First-principles data

Compound  Space group  Method  Average volume per atom [Å3/atom]  expt.
orthorhombic LiBH4  -  MS2  8.4  -
tetragonal Ir2EuSi2  No. 139  DFT-PBEsol  16.7  volume = 16.78 Å³/atom (diffraction)
B2 CuSc  -  PET-OMATPES (a learned potential that was trained on r²SCAN), at its own relaxed structure and not DFT's  17.1  volume = 17.26 Å³/atom (diffraction)
hexagonal InSc3  -  LAK  24.1  volume = 23.13 Å³/atom (diffraction)
monticellite (MgCaSiO4)  No. 62  optB86b-vdW  12.2  volume = 12.24 Å³/atom (diffraction)
Y-SnCsI3  -  BEEF-vdW  49.0  volume = 43.59 Å³/atom (300 K, diffraction)
cubic double perovskite WZnBa2O6  -  DFT-HSE06  13.4  volume = 13.37 Å³/atom (diffraction)
monoclinic V2ZnBa2O8  No. 14  PBE+U  15.8  volume = 15.12 Å³/atom (diffraction)